Calculated properties

r²SCAN run on O₂Os (Pmn2₁) finished: mean atomic volume = 10.5 A^3/atom [observed: O2Os (P42/mnm): volume = 10.75 Å³/atom (diffraction)]
r²SCAN run on GdPd2Al3 (P6/mmm) finished: mean atomic volume = 17.6 A^3/atom [observed: volume = 17.60 Å³/atom (diffraction)]